crystal; space group; observed; functional; result
ordered Hf0.5Ti0.5C; R-3m; -; the Boltzmann equation for a metal (on r2SCAN's electron-phonon coupling, with PBEsol's spin-orbit correction); "conduction-electron mean free path at 300 K calculated with r2SCAN plus any correction for spin-orbit interaction 20.7 nm; resistivity due to electron-phonon scattering at 300 K 14.86 uOhm cm; ρ(300 K) for 8 nm × 8 nm wire (r2SCAN, SOC-corrected where applicable) 49.4 uOhm cm; electron transport relaxation time τtr at 300 K (Drude model, r2SCAN, incl. any SOC correction) 25.1 fs; r2SCAN electrical resistivity anisotropy ratio (max/min, including any SOC correction) 1.07; minimum over directions of the phonon-limited resistivity ρ at 300 K (r2SCAN, with SOC correction if any) 14.24 uOhm cm"
Ti4GaC3; P63/mmc; -; phonons alone in r2SCAN, at 300 K; "conduction-electron mean free path at 300 K calculated with r2SCAN plus any correction for spin-orbit interaction 13.4 nm; r2SCAN electron-phonon resistivity at 300 K, SOC-corrected where applicable 19.20 uOhm cm"
Hf6C; P-31m; -; the Boltzmann equation for a metal (on r2SCAN's electron-phonon coupling, with PBEsol's spin-orbit correction); "conduction-electron mean free path at 300 K calculated with r2SCAN plus any correction for spin-orbit interaction 4.8 nm; r2SCAN electron-phonon resistivity at 300 K, SOC-corrected where applicable 64.62 uOhm cm; ρ(300 K) for 8 nm × 8 nm wire (r2SCAN, SOC-corrected where applicable) 67.8 uOhm cm; electron transport relaxation time τtr at 300 K (Drude model, r2SCAN, incl. any SOC correction) 14.9 fs; resistivity anisotropy ρ_max/ρ_min 1.60; minimum eigenvalue of the electron-phonon resistivity tensor ρe-ph at 300 K 48.40 uOhm cm"
ZrNb2C3; Immm; -; phonons alone in r2SCAN, at 300 K; "conduction-electron mean free path at 300 K calculated with r2SCAN plus any correction for spin-orbit interaction 4.3 nm; resistivity due to electron-phonon scattering at 300 K 24.77 uOhm cm"
BaCaSn2; Cmcm; -; the Boltzmann equation for a metal (on r2SCAN's electron-phonon coupling, with PBEsol's spin-orbit correction); "conduction-electron mean free path at 300 K calculated with r2SCAN plus any correction for spin-orbit interaction 5.5 nm; r2SCAN electron-phonon resistivity at 300 K, SOC-corrected where applicable 121.01 uOhm cm; ρ(300 K) for 8 nm × 8 nm wire (r2SCAN, SOC-corrected where applicable) 141.9 uOhm cm; Drude transport lifetime τtr at T = 300 K 15.3 fs; r2SCAN electrical resistivity anisotropy ratio (max/min, including any SOC correction) 1.65; minimum over directions of the phonon-limited resistivity ρ at 300 K (r2SCAN, with SOC correction if any) 95.37 uOhm cm"
Th3C2Cl; P63/mmc; -; the Boltzmann equation for a metal (on r2SCAN's electron-phonon coupling, with PBEsol's spin-orbit correction); "conduction-electron mean free path at 300 K calculated with r2SCAN plus any correction for spin-orbit interaction 2.5 nm; r2SCAN electron-phonon resistivity at 300 K, SOC-corrected where applicable 106.50 uOhm cm; ρ(300 K) for 8 nm × 8 nm wire (r2SCAN, SOC-corrected where applicable) 98.4 uOhm cm; Drude transport lifetime τtr at T = 300 K 5.51 fs; r2SCAN electrical resistivity anisotropy ratio (max/min, including any SOC correction) 2.77; minimum over directions of the phonon-limited resistivity ρ at 300 K (r2SCAN, with SOC correction if any) 83.81 uOhm cm"
Sr3Ta4O12; Im-3; -; the Boltzmann equation for a metal (on r2SCAN's electron-phonon coupling, with PBEsol's spin-orbit correction); "conduction-electron mean free path at 300 K calculated with r2SCAN plus any correction for spin-orbit interaction 15.0 nm; resistivity due to electron-phonon scattering at 300 K 15.60 uOhm cm; ρ(300 K) for 8 nm × 8 nm wire (r2SCAN, SOC-corrected where applicable) 32.9 uOhm cm; electron transport relaxation time τtr at 300 K (Drude model, r2SCAN, incl. any SOC correction) 23.3 fs; r2SCAN electrical resistivity anisotropy ratio (max/min, including any SOC correction) 1.00; minimum over directions of the phonon-limited resistivity ρ at 300 K (r2SCAN, with SOC correction if any) 15.60 uOhm cm"
In3Se2; R-3m; -; phonons alone in r2SCAN, at 300 K; "conduction-electron mean free path at 300 K calculated with r2SCAN plus any correction for spin-orbit interaction 7.3 nm; r2SCAN electron-phonon resistivity at 300 K, SOC-corrected where applicable 42.52 uOhm cm"
Ni2LuB2C; I4/mmm; resistivity = 36 μΩ cm (single crystal, 300 K, dc transport); the Boltzmann equation for a metal (on r2SCAN's electron-phonon coupling, with PBEsol's spin-orbit correction); "conduction-electron mean free path at 300 K calculated with r2SCAN plus any correction for spin-orbit interaction 2.8 nm; resistivity due to electron-phonon scattering at 300 K 44.34 uOhm cm; ρ(300 K) for 8 nm × 8 nm wire (r2SCAN, SOC-corrected where applicable) 53.2 uOhm cm; electron transport relaxation time τtr at 300 K (Drude model, r2SCAN, incl. any SOC correction) 4.9 fs; r2SCAN electrical resistivity anisotropy ratio (max/min, including any SOC correction) 1.09; minimum over directions of the phonon-limited resistivity ρ at 300 K (r2SCAN, with SOC correction if any) 43.12 uOhm cm"
MoTa2; P4/nmm; -; the Boltzmann equation for a metal (on r2SCAN's electron-phonon coupling, with PBEsol's spin-orbit correction); "conduction-electron mean free path at 300 K calculated with r2SCAN plus any correction for spin-orbit interaction 6.3 nm; r2SCAN electron-phonon resistivity at 300 K, SOC-corrected where applicable 11.61 uOhm cm; ρ(300 K) for 8 nm × 8 nm wire (r2SCAN, SOC-corrected where applicable) 17.5 uOhm cm; electron transport relaxation time τtr at 300 K (Drude model, r2SCAN, incl. any SOC correction) 8.3 fs; resistivity anisotropy ρ_max/ρ_min 1.72; minimum eigenvalue of the electron-phonon resistivity tensor ρe-ph at 300 K 9.99 uOhm cm"
In2Pt8As; P4/mmm; -; the Boltzmann equation for a metal (on r2SCAN's electron-phonon coupling, with PBEsol's spin-orbit correction); "conduction-electron mean free path at 300 K calculated with r2SCAN plus any correction for spin-orbit interaction 10.0 nm; resistivity due to electron-phonon scattering at 300 K 33.39 uOhm cm; ρ(300 K) for 8 nm × 8 nm wire (r2SCAN, SOC-corrected where applicable) 56.3 uOhm cm; electron transport relaxation time τtr at 300 K (Drude model, r2SCAN, incl. any SOC correction) 19.3 fs; r2SCAN electrical resistivity anisotropy ratio (max/min, including any SOC correction) 2.15; minimum over directions of the phonon-limited resistivity ρ at 300 K (r2SCAN, with SOC correction if any) 27.44 uOhm cm"
SnPdSe2; Pmn21; -; the Boltzmann equation for a metal (on r2SCAN's electron-phonon coupling, with PBEsol's spin-orbit correction); "conduction-electron mean free path at 300 K calculated with r2SCAN plus any correction for spin-orbit interaction 8.9 nm; r2SCAN electron-phonon resistivity at 300 K, SOC-corrected where applicable 47.11 uOhm cm; ρ(300 K) for 8 nm × 8 nm wire (r2SCAN, SOC-corrected where applicable) 37.3 uOhm cm; electron transport relaxation time τtr at 300 K (Drude model, r2SCAN, incl. any SOC correction) 19.6 fs; resistivity anisotropy ρ_max/ρ_min 6.08; minimum eigenvalue of the electron-phonon resistivity tensor ρe-ph at 300 K 24.83 uOhm cm"